Formula  Space group  System  Theory  Remark  Result  experiment
Ti2ZrNi4Sb4  I-42m  -  GGA-PBEsol  -  theoretical direct band gap 1.043 eV  -
Pb3 Se2 Sn3 Te4  C2/m  +3% biaxial strain in the (010) plane, other dimensions held  HSE06  -  theoretical direct band gap 0.670 eV  -
Ge1 Mg1 P2  I-42d  +0.8% uniaxial strain along [001]  HSE06  -  theoretical direct band gap 2.185 eV  unstrained Ge1 Mg1 P2 (sphalerite, F-43m): band gap = 2.0 eV
Hg7 Pb1 S1 Se7  P3m1  -  HSE06  -  theoretical direct band gap 0.271 eV  -
Ag1 Cl6 Li1 Pb2  R3  -  SCAN  -  theoretical direct band gap 3.586 eV  -
Ga2 S2 Te1  Cc  -  LMBJ  -  theoretical direct band gap 2.664 eV  -
Ca4 O3 S1  I-42m  at 12 GPa  HSE06  -  theoretical direct band gap 5.303 eV  -
Li6 Lu1 P4 Y1  C2/m  -  HISS  -  theoretical direct band gap 1.093 eV; hole effective mass (harmonic mean over directions) 0.319 m_0  -
Li2AuI  Fm-3m  -  HSE06  -  theoretical direct band gap 0.308 eV  -
Be1 Se3 Te2 Zn4  Imm2  -  DD-r²SCANH  -  theoretical direct band gap 2.583 eV  -
Li1 O1 Rb1  F-43m  -  MVS  -  theoretical direct band gap 3.038 eV  -
InAl2N3  Cmc21  -  HSE06  -  theoretical direct band gap 3.509 eV  -
Al1 Ga2 P1 Te3  Cm  -  GGA-PBEsol  doubtful: the gap is so narrow that the bands may be crossed or inverted  theoretical direct band gap 0.185 eV  -
Cd3 Mg1 S2 Se2  R3m  -  GGA-PBEsol  -  theoretical direct band gap 0.877 eV  -
B1 Se1  Fmm2  -  LDA  -  theoretical direct band gap 2.950 eV  -
Br2 C1 Y2  R-3m  +1.2% shear strain between [11-20] and [0001]  LDA  -  theoretical direct band gap 0.819 eV  -
Cd1 Hg1 Te6 Zn4  P3m1  -  DSH+SOC  -  theoretical direct band gap 1.247 eV  -
La1 Mg1 N1 O1  Pmc21  -  DD-RSH-CAM  -  theoretical direct band gap 2.602 eV  -
Cd1 Mg4 S4 Se1  I-4m2  -1.5% biaxial strain in the (110) plane  HLE17  -  theoretical direct band gap 3.567 eV  -
Br1 Cs1 H1 O1 Rb1  P1  on the lattice of CsRbHOCl  SCAN0  -  theoretical direct band gap 5.899 eV  -
Cd1 Hg1 Te2  Cm  -  GGA-PBEsol  doubtful: the gap is so narrow that the bands may be crossed or inverted  theoretical direct band gap 0.015 eV  -
H1 N1 Ti1  F-43m  on the lattice of ZrNH  HSE06  -  theoretical direct band gap 1.403 eV  -
α-quartz SiO2  -  -  HSE06  -  theoretical direct band gap 8.109 eV  SiO2 (P42/mnm): optical gap = 8.75 eV (single crystal, 290 K, optical absorption threshold)
BeCN2  I-4m2  at 10 GPa  HSE06  -  theoretical direct band gap 5.273 eV  -
Ga1 In3 S1 Se3  R3m  at 3 GPa  HSE06+D3(BJ)  -  theoretical direct band gap 1.367 eV  -
Mg3Zn2STe4  Cm  -  B1WC  -  theoretical direct band gap 2.573 eV  -
AsPO4  Cmcm  -  QSGW  -  theoretical direct band gap 7.620 eV  -
Ga2 Li2 Se3 Te1  C2  -  optB88-vdW  -  theoretical direct band gap 1.929 eV  -
Al1 B2 N3  Imm2  +2% biaxial strain in the (010) plane  DD-RSH-CAM  -  theoretical direct band gap 5.763 eV  -
4H-SiC  -  +3% biaxial strain in the (10-10) plane, other dimensions held  HSE06  -  theoretical direct band gap 4.239 eV  unstrained SiC (cubic, F-43m): smallest direct gap = 6.0 eV (300 K)
Al1 N3 Sc1 Y1  P3m1  +1.6% uniaxial strain along [1-100], other dimensions held  HSE06  -  theoretical direct band gap 2.672 eV  -
B2 Cd1 O3 S3 Zr1  P1  -  r²SCAN+D3(BJ)  -  theoretical direct band gap 2.869 eV  -